Simulation summary

At the PBEsol+D3 level, B1 beryllium selenide shows a shear modulus (Hill average) of 77.85 GPa, a Young's modulus (Hill average) of 184.2 GPa, an energy relative to the zinc blende structure of 458.2 meV/atom, a Poisson's ratio (Hill average) of 0.183, a longitudinal speed of sound in a polycrystal of 6.250 km/s and a transverse speed of sound in a polycrystal of 3.892 km/s.
At the GFN1-xTB (tight binding) level, InGa5P5Sb [#156] shows a shear modulus (Hill average) of 32.07 GPa, a Young's modulus (Hill average) of 83.29 GPa, an elastic constant C11 of 112.8 GPa, an elastic constant C12 of 50.89 GPa, an elastic constant C13 of 36.99 GPa and an elastic constant C33 of 146.3 GPa.
According to PET-OMat-S (machine-learned potential), Ag3PbP7 [P21/m] has a shear modulus (Hill average) of 24.02 GPa, a Young's modulus (Hill average) of 60.47 GPa, a Poisson's ratio (Hill average) of 0.259, a longitudinal speed of sound in a polycrystal of 3.793 km/s, a transverse speed of sound in a polycrystal of 2.164 km/s and an elastic Debye temperature of 255.5 K.
At the SevenNet-l3i5+D3(BJ) (machine-learned potential) level, LiNa2SbI6 [P4/m] shows a shear modulus (Hill average) of 6.31 GPa, a Young's modulus (Hill average) of 17.01 GPa, an elastic constant C11 of 22.28 GPa, an elastic constant C12 of 17.05 GPa, an elastic constant C13 of 10.45 GPa and an elastic constant C33 of 54.89 GPa.
At the PET-OMat-S (machine-learned potential) level, the osmium iron boride OsFe3B4 [#6] shows a shear modulus (Hill average) of 108.5 GPa and a Young's modulus (Hill average) of 282.5 GPa.
According to PBEsol, the potassium magnesium bismuth hydride KMgBiH6 [#156] has a shear modulus (Hill average) of 6.30 GPa, a Young's modulus (Hill average) of 15.78 GPa, an elastic constant C11 of 18.65 GPa, an elastic constant C12 of 5.62 GPa and an elastic constant C13 of 5.33 GPa.
According to PET-OMAD-S (machine-learned potential), MgCuSn [F-43m] has a shear modulus (Hill average) of 36.54 GPa, a Young's modulus (Hill average) of 92.86 GPa, an elastic constant C11 of 113.9 GPa, an elastic constant C12 of 44.28 GPa, an elastic constant C44 of 37.75 GPa and a Poisson's ratio (Hill average) of 0.271.
At the Stillinger-Weber (force field) level, ordered Cd0.625Zn0.375Se [#8] shows a shear modulus (Hill average) of 30.91 GPa, a Young's modulus (Hill average) of 78.86 GPa, a Poisson's ratio (Hill average) of 0.276, a longitudinal speed of sound in a polycrystal of 4.221 km/s, a transverse speed of sound in a polycrystal of 2.349 km/s and an elastic Debye temperature of 263.7 K.
According to SevenNet-l3i5+D3(BJ) (machine-learned potential), BiInSe2Te [#160] has a shear modulus (Hill average) of 13.45 GPa, a Young's modulus (Hill average) of 36.67 GPa, an elastic constant C11 of 63.14 GPa, an elastic constant C12 of 40.27 GPa, an elastic constant C13 of 35.46 GPa and an elastic constant C33 of 55.43 GPa.
According to PET-OMat-S (machine-learned potential), the lanthanum indium silicide La3InSi [#221] has a shear modulus (Hill average) of 23.97 GPa, a Young's modulus (Hill average) of 57.96 GPa, an elastic constant C11 of 95.03 GPa, an elastic constant C12 of 2.31 GPa, an elastic constant C44 of 14.90 GPa and a Poisson's ratio (Hill average) of 0.209.
According to PET-MAD-S 1.6 (machine-learned potential), the Ti-Ta-Al compound TiTaAl4 [#38] has a shear modulus (Hill average) of 80.38 GPa and a Young's modulus (Hill average) of 195.8 GPa.
According to PET-OMat-S (machine-learned potential), the chromium aluminum oxide Cr2AlO4 [#141] (remark: doubtful) has a shear modulus (Hill average) of 57.80 GPa, a Young's modulus (Hill average) of 160.4 GPa, a Poisson's ratio (Hill average) of 0.388, a longitudinal speed of sound in a polycrystal of 8.442 km/s, a transverse speed of sound in a polycrystal of 3.616 km/s and an elastic Debye temperature of 556.2 K.
At the PBEsol level, Y2GaN3 [I4/mmm] (on the lattice of Y2InN3) shows a shear modulus (Hill average) of 91.82 GPa, a Young's modulus (Hill average) of 218.5 GPa, an elastic constant C11 of 275.3 GPa, an elastic constant C12 of 28.98 GPa and an elastic constant C13 of 72.73 GPa.
At the SevenNet-0 (machine-learned potential) level, rock salt niobium carbide shows a shear modulus (Hill average) of 135.8 GPa, a Young's modulus (Hill average) of 353.2 GPa, an elastic constant C11 of 591.2 GPa, an elastic constant C12 of 147.6 GPa, an elastic constant C44 of 96.62 GPa and a Poisson's ratio (Hill average) of 0.301. In the lab, NbC (Fm-3m) shows a shear modulus of 188 GPa (B1, 300 K), a Young's modulus of 580 GPa, a C11 of 620 GPa (rock salt, single crystal), a C12 of 200 GPa (rock salt, single crystal), a C44 of 150 GPa (rock salt, single crystal) and a Poisson's ratio of 0.22 (experiment of Brown et al. 1966).
According to PET-OMat-S (machine-learned potential), wurtzite GaN [P63mc] has a shear modulus (Hill average) of 117.2 GPa, a Young's modulus (Hill average) of 286.4 GPa, an elastic constant C11 of 340.7 GPa, an elastic constant C12 of 105.3 GPa, an elastic constant C13 of 70.37 GPa and an elastic constant C33 of 368.8 GPa. Experiment gives it a shear modulus of 121 GPa (hexagonal, Voigt average of measured single-crystal stiffnesses), a Young's modulus of 287 GPa (wurtzite), a C11 of 373 GPa (wurtzite, 300 K), a C12 of 145 GPa (wurtzite, single crystal, bulk), a C13 of 106 GPa (single crystal, 300 K) and a C33 of 379 GPa (wurtzite).
At the SevenNet-l3i5 (machine-learned potential) level, ordered Rb0.5Li0.5TaO3 [#123] shows a shear modulus (Hill average) of 101.0 GPa, a Young's modulus (Hill average) of 257.6 GPa, a Poisson's ratio (Hill average) of 0.275, a longitudinal speed of sound in a polycrystal of 6.793 km/s, a transverse speed of sound in a polycrystal of 3.786 km/s and an elastic Debye temperature of 534.3 K.
According to PBEsol+D3(BJ), ordered GaP0.5As0.5 [#156] has a shear modulus (Hill average) of 46.50 GPa, a Young's modulus (Hill average) of 116.7 GPa, an elastic constant C11 of 147.9 GPa, an elastic constant C12 of 51.71 GPa and an elastic constant C13 of 34.83 GPa.
At the MACE-MPA-0 (machine-learned potential) level, the Rh-Co compound RhCo [#74] shows a shear modulus (Hill average) of 118.9 GPa, a Young's modulus (Hill average) of 302.7 GPa, a highest zone-centre vibration of the computed cell of 244.4 cm⁻¹, an energy relative to the R-3m order of -4.580 meV/atom, a Poisson's ratio (Hill average) of 0.273 and a longitudinal speed of sound in a polycrystal of 6.052 km/s.
According to MACE-MPA-0 (machine-learned potential), the Ir-Rh-Co compound IrRhCo2 [#166] has a shear modulus (Hill average) of 137.5 GPa, a Young's modulus (Hill average) of 348.3 GPa, an elastic constant C11 of 502.7 GPa, an elastic constant C12 of 183.3 GPa, an elastic constant C13 of 121.3 GPa and an elastic constant C33 of 407.5 GPa.
At the MACE-MPA-0 (machine-learned potential) level, the lanthanum titanium aluminum oxide La3TiAl2O9 [#65] shows a shear modulus (Hill average) of 106.4 GPa, a Young's modulus (Hill average) of 270.3 GPa, a Poisson's ratio (Hill average) of 0.271, a longitudinal speed of sound in a polycrystal of 7.285 km/s, a transverse speed of sound in a polycrystal of 4.086 km/s and an elastic Debye temperature of 599.6 K.
According to SevenNet-l3i5 (machine-learned potential), BiNiO3 (bismuth nickelate) [#161] (remark: doubtful: it relaxed to a cell whose proportions differ from the given one's by over 8%) has a shear modulus (Hill average) of 48.39 GPa, a Young's modulus (Hill average) of 126.6 GPa, an elastic constant C11 of 199.2 GPa, an elastic constant C12 of 102.9 GPa, an elastic constant C13 of 78.44 GPa and an elastic constant C33 of 119.0 GPa.
According to PBE, rock-salt SnS [Fm-3m] has a shear modulus (Hill average) of 31.50 GPa, a Young's modulus (Hill average) of 79.35 GPa, an elastic constant C11 of 133.0 GPa, an elastic constant C12 of 16.04 GPa, an elastic constant C44 of 20.26 GPa and a Poisson's ratio (Hill average) of 0.260. When SnS (Pnma) is measured, the shear modulus is 14.5 GPa (ultrasonic pulse echo), the Young's modulus is 39.6 GPa (ultrasonic pulse echo) and the Poisson's ratio is 0.37 (ultrasonic pulse echo).
According to MACE-MPA-0 (machine-learned potential), the bismuth indium gallium oxide BiInGa2O6 [#164] has a shear modulus (Hill average) of 59.82 GPa, a Young's modulus (Hill average) of 158.8 GPa, an elastic constant C11 of 213.8 GPa, an elastic constant C12 of 125.9 GPa, an elastic constant C13 of 119.2 GPa and an elastic constant C33 of 225.4 GPa.
At the EAM (force field) level, CoNiAl [P3m1] (remark: doubtful: it relaxed to a cell whose proportions differ from the given one's by over 8%) shows a shear modulus (Hill average) of 37.02 GPa, a Young's modulus (Hill average) of 97.45 GPa, an elastic constant C11 of 150.5 GPa, an elastic constant C12 of 64.06 GPa, an elastic constant C13 of 49.80 GPa and an elastic constant C33 of 167.2 GPa.
According to PET-OMat-S (machine-learned potential), the tungsten nickel silicide WNiSi4 [#12] has a shear modulus (Hill average) of 59.80 GPa, a Young's modulus (Hill average) of 159.7 GPa, a Poisson's ratio (Hill average) of 0.336, a longitudinal speed of sound in a polycrystal of 5.949 km/s, a transverse speed of sound in a polycrystal of 2.960 km/s and an elastic Debye temperature of 406.5 K.
According to EAM (force field), the Co-Ni-Cu compound CoNiCu [#156] has a shear modulus (Hill average) of 70.31 GPa, a Young's modulus (Hill average) of 183.2 GPa, an elastic constant C11 of 275.9 GPa, an elastic constant C12 of 108.6 GPa, an elastic constant C13 of 82.74 GPa and an elastic constant C33 of 291.1 GPa.
According to PBE, LaZnPO [P4/nmm] has a shear modulus (Hill average) of 39.81 GPa, a Young's modulus (Hill average) of 101.1 GPa, an elastic constant C11 of 166.9 GPa, an elastic constant C12 of 37.59 GPa and an elastic constant C13 of 41.74 GPa.
According to PBEsol+D3, Ag2SiF6 (silver hexafluorosilicate) [#225] has a shear modulus (Hill average) of 18.04 GPa, a Young's modulus (Hill average) of 48.98 GPa, an elastic constant C11 of 74.45 GPa, an elastic constant C12 of 48.90 GPa and an elastic constant C44 of 22.72 GPa.
According to MACE-MPA-0+D3(BJ) (machine-learned potential), the gallium scandium nitride Ga5ScN6 [#146] has a shear modulus (Hill average) of 84.57 GPa, a Young's modulus (Hill average) of 216.1 GPa, an elastic constant C11 of 290.6 GPa, an elastic constant C12 of 121.4 GPa, an elastic constant C13 of 84.78 GPa and an elastic constant C33 of 297.6 GPa.
According to PBEsol+SOC, rock-salt KCl [Fm-3m] has a shear modulus (Hill average) of 10.00 GPa, a Young's modulus (Hill average) of 25.45 GPa, an elastic constant C11 of 43.47 GPa, an elastic constant C12 of 6.17 GPa and an elastic constant C44 of 6.41 GPa. Experimentally, it has a shear modulus of 9.6 GPa (polycrystal, 298 K), a Young's modulus of 25 GPa (cubic, 293 K, polycrystalline average calculated from single-crystal elastic data), a C11 of 40.69 GPa (NaCl type, single crystal, 298 K, adiabatic), a C12 of 7.05 GPa (sylvite, single crystal, 298 K) and a C44 of 6.27 GPa (single crystal, 298 K, adiabatic).
According to PET-OMAD-S (machine-learned potential), the niobium tungsten oxide NbWO4 [#65] has a shear modulus (Hill average) of 116.0 GPa and a Young's modulus (Hill average) of 303.4 GPa.
According to MACE-MPA-0 (machine-learned potential), Mg3SSe2 [#119] has a shear modulus (Hill average) of 18.25 GPa, a Young's modulus (Hill average) of 48.92 GPa, an elastic constant C11 of 81.54 GPa, an elastic constant C12 of 27.92 GPa, an elastic constant C13 of 43.84 GPa and an elastic constant C33 of 64.62 GPa.